First-principles data

Zn5Se3Te2 (R3m); optB86b-vdW; reciprocal of the direction-averaged inverse hole effective mass: 0.191 m_e
HfPd2Cu (I4/mmm); PBEsol (remark: without LO-TO splitting); ω_max(Γ): 202 1/cm
Cu2Co2PtNi (P4/mmm); PBEsol; isotropic aggregate VS: 2.835 km/s; Debye temperature from elastic wave velocities: 416.5 K
CaZn5S4Te2 (P3m1); LDA (remark: doubtful: the gap is so narrow that the bands may be crossed or inverted); computed minimum direct energy gap: 0.036 eV
InAlN2 (Pmc21); HSE06; computed band gap: 2.51 eV; vs experiment: Al0.5In0.5N (alloy, wurtzite, P63mc): optical gap 2.56 eV (film, sputtered on sapphire, degenerate n-type 10^20-10^21 cm-3, Burstein-Moss shifted)
tricobalt nitride (P-6m2); r²SCAN; total magnetic moment per atom: 0.95 μB per atom
KLa2NbO6 (C2/m), +3% biaxial strain in the (010) plane, other dimensions held; HSE06; computed minimum direct energy gap: 5.253 eV; total energy per atom referenced to zero strain: 16.76 meV per atom; average in-plane normal stress (+ tensile, − compressive): 5.024 GPa
Cs2PdSe2 (Immm); HSE06; density: 5.371 g cm⁻³; avg. NN distance rNN: 2.974 angstrom; unit cell dimension a: 3.858 angstrom; b lattice parameter: 7.907 angstrom; unit-cell edge length c: 10.75 angstrom; average nearest-neighbor distance at the 2-coordinate Se site: 2.506 angstrom
CaCdH2O2F2 (Pm); PBEsol; low-frequency dielectric constant: 7.8
LiInZrSe3 (P21/m); PET-OMat-S (machine-learned potential); formation energy per atom: -1.05 eV per atom
LaCdAsO (P4/nmm); HSE06; cell volume per atom: 20.8 Å^3/atom
L10 PtMn; rev-vdW-DF2 (remark: doubtful: the run may have ended in a false, metastable or unconverged electronic or spin state); mean density of states in a window of roughly ±0.4 eV centred on EF: 0.569 states/eV per atom; largest local spin magnetic moment μ_spin: 3.601 Bohr magnetons; vs experiment: ordered moment 4.3 μB (tetragonal, for Mn, 290 K)
SrCaAuSb (F-43m), under uniaxial strain of +1.5% in the [100] direction; PBEsol; computed minimum direct energy gap: 0.421 eV
CdZnSeTe (P3m1), -3% biaxial strain in the (0001) plane; r²SCAN; lowest q = 0 optical phonon frequency ν_opt (minus sign if imaginary): 21.99 1/cm
MgZn3O4 (P-4m2), +2% biaxial strain in the (001) plane; vdW-DF2; cell volume per atom: 13.0 Å^3/atom
Ba2SiGeO6 (P21); r²SCAN; lowest q = 0 optical phonon frequency ν_opt (minus sign if imaginary): 47.76 1/cm; ⟨ε∞⟩: 2.947; polarization-averaged long-wavelength refractive index: 1.717
KCuCl2 (I-42d); r²SCAN+D4 (remark: without LO-TO splitting); ω_max(Γ): 267 1/cm
Co7In (Fm-3m); HSE06 (remark: doubtful: the cell isn't fully relaxed); lowest q = 0 optical phonon frequency ν_opt (minus sign if imaginary): 116.8 1/cm
barium oxide (F-43m); PBEsol; formation energy per atom: -2.57 eV per atom; vs experiment: BaO (NaCl type, Fm-3m): formation enthalpy -553.5 kJ/mol (298 K)
Y2NBr3 (C2/m); PET-OMAD-S (machine-learned potential); formation energy per atom: -2.02 eV per atom
Cs2KNaOI2 (Immm), -1.2% biaxial strain in the (001) plane; PET-OMat-S (machine-learned potential); total energy per atom referenced to zero strain: 1.277 meV per atom; average in-plane normal stress (+ tensile, − compressive): -0.444 GPa
La2Al2Se (R-3m); PBEsol; bulk modulus K: 69 GPa
zinc-blende ZnTe; bond-order (force field); cell volume per atom: 27.4 Å^3/atom; vs experiment: volume 28.22 Å³/atom (diffraction)
Na2AgBi (Cmcm); r²SCAN; isotropic aggregate VS: 1.615 km/s; Debye temperature from elastic wave velocities: 177.1 K
Sr3In2As4 (C2/m); CAM-B3LYP; cell volume per atom: 31.4 Å^3/atom
AuAg3 (Fmmm); PBEsol; unit cell dimension a: 5.743 angstrom; b lattice parameter: 5.755 angstrom; unit-cell edge length c: 8.091 angstrom; density: 12.93 g cm⁻³; avg. NN distance rNN: 2.868 angstrom; average distance from Ag to its 12 nearest neighbors: 2.870 angstrom
SrCaAu2Zn (Imm2), under uniaxial strain of +2% in the [001] direction; PBEsol; cell volume per atom: 24.0 Å^3/atom
AlB2PAs2 (Imm2); r²SCAN; formation energy per atom: -0.22 eV per atom
LuGdO4 (Cm); HSE06; computed band gap: 5.61 eV
magnesium nitride (P63/mmc), +1% isotropic strain within the (0001) plane; PBEsol (remark: doubtful); κL along the c axis at 300 K: 12.64 W/m·K
Mg3ZnGe8 (R-3m); vdW-DF2; formation energy per atom: 0.03 eV per atom
Sr2SSe (R3m); PBEsol; cell volume per atom: 28.3 Å^3/atom